crystal; symmetry; functional; remark; result; observed
magnesium tantalate; P4₂/mnm; LDA; -; calculated minimum vertical band gap 2.889 eV; band gap = 4.28 eV (absorption edge in optical transmission)
Nb2Ti3V4; P-3m1; SevenNet-l3i5 (machine-learned potential); doubtful: it relaxed to a cell whose proportions differ from the given one's by over 8%; "polycrystalline shear modulus in the Voigt-Reuss-Hill approximation 25.30 GPa; Hill Young's modulus E_H 71.69 GPa; elastic stiffness c11 182.4 GPa; elastic stiffness c12 129.5 GPa; elastic stiffness c13 131.0 GPa; elastic stiffness c33 153.4 GPa"; -
Hg₄Se₂SnTe₃; R3m; LDA; doubtful; DOS near E_F (about ±0.2 eV) 0.254 states/eV per atom; -
S₄Se₄SnZr₃; P3m1; GFN1-xTB (tight binding); doubtful: it relaxed to a cell whose proportions differ from the given one's by over 8%; lowest zone-center optical phonon frequency (negative if imaginary) 60.31 1/cm; -